First-principles data

At the vdW-DF level, Zn4Mg2Se5Te (P3m1, No. 156) shows a theoretical VBM–CBM gap of 0.8 eV.
At the optB86b-vdW level, InTe (R3m, No. 160) shows a theoretical min. direct gap of 0.154 eV. Measurements on InTe (tetragonal TlSe-type, I4/mcm) find a band gap of 0.4 eV (77 K, scanning tunnelling spectroscopy).
According to r2SCAN, ZnSn2Pb2Te5 (P3m1, No. 156) (remark: doubtful) has a conduction-band effective mass of 0.19 mₑ.
According to r2SCAN, TaTiBa2O6 (Fm-3m, No. 225) has an atomic volume of 13 A^3/atom.
According to optB88-vdW, Pt3PdSe4 (C2/m, No. 12) has a DOS within ~0.2 eV of E_F of 0.510 states/eV per atom.
At the PBEsol level, Bi3Pt4Sc4Sb (P-43m, No. 215) shows a bulk modulus B_0 of 114 GPa.
At the r²SCAN+SOC level, HfSnK2Se4 (P2/m, No. 10) (remark: doubtful: the gap is so narrow that the bands may be inverted) shows a conduction-band effective mass of 0.57 mₑ.
According to PBEsol, Sr2CaTe3 (P-3m1) has an atomic volume of 34 A^3/atom.